DFT results

## tetragonal SmPtSi3 [#107], -1% equibiaxial strain in (001)
PBE results
net spin moment: 1.13 Bohr magnetons per atom

## Ba2TiReO6 [Fm-3m]
r2SCAN results
net spin moment: 0.22 Bohr magnetons per atom

## cubic BaSrFeBiO6 [#216], +1.2% equibiaxial strain in (001)
LDA results
remark: not the ground state
net spin moment: 0.30 Bohr magnetons per atom

## monoclinic Ti3CrN4 [#12]
r2SCAN results
net spin moment: 0.17 Bohr magnetons per atom

## tetragonal KMnP [#129]
LAK results
remark: not the ground state
net spin moment: 1.01 Bohr magnetons per atom

## hexagonal MoReTe4 [#187]
r²SCAN+rVV10 results
net spin moment: 0.16 Bohr magnetons per atom

## MnFe2PtPd8 [Pmm2], on the lattice of MnFe2PtNi8
LDA results
net spin moment: 0.93 Bohr magnetons per atom

## MnPd2Ni [Pmm2]
PBEsol results
net spin moment: 1.11 Bohr magnetons per atom

## orthorhombic RuPd2Co3Si3 [#38]
LDA results
net spin moment: 0.07 Bohr magnetons per atom

## RhNi2Fe3 [P3m1]
PBEsol results
net spin moment: 1.72 Bohr magnetons per atom

## monoclinic CsCuMnF6 [#15]
PBE+U results
net spin moment: 0.00 Bohr magnetons per atom

## NiAs-type CrSb, -1% strain applied along the [11-20] axis
PBE results
net spin moment: 1.42 Bohr magnetons per atom

## Ti4Ni7Ga2 [Pbam]
PBE results
net spin moment: 0.00 Bohr magnetons per atom

## ReVS4 [P-3m1]
LDA results
net spin moment: 0.00 Bohr magnetons per atom

## tetragonal HfVO4 [#115]
LAK results
net spin moment: 0.17 Bohr magnetons per atom

## hexagonal Laves phase TiFe2, +3.6% strain applied along the [0001] axis
PBEsol results
remark: doubtful
net spin moment: 0.92 Bohr magnetons per atom

## Co2Cu [P-3m1]
PBEsol results
net spin moment: 1.03 Bohr magnetons per atom

## monoclinic Li2V3GaO8 [#13]
PBE+U results
net spin moment: 0.29 Bohr magnetons per atom

## tetragonal Fe4Co3Pt [#123], +1% equibiaxial strain in (100)
PBE results
net spin moment: 2.14 Bohr magnetons per atom

## hexagonal Ta3FeS6 [#182], -0.5% strain applied along the [0001] axis
r2SCAN results
net spin moment: 0.10 Bohr magnetons per atom

## orthorhombic FeSe [#67], -1.5% strain applied along the [010] axis
rev-vdW-DF2 results
net spin moment: 0.00 Bohr magnetons per atom

## MnNi2Al [Fm-3m]
LDA results
net spin moment: 0.93 Bohr magnetons per atom

## tetragonal Ba2FeMoO6 [#139]
HSEsol results
net spin moment: 0.40 Bohr magnetons per atom
lab value: Ba2FeMoO6 (Fm-3m): saturation moment per atom 0.372 μB (polycrystal, 10 K, SQUID magnetometry)

## orthorhombic Co5Pd3Si2Ge2 [#25], external pressure of 4.5 GPa
PBE results
net spin moment: 0.13 Bohr magnetons per atom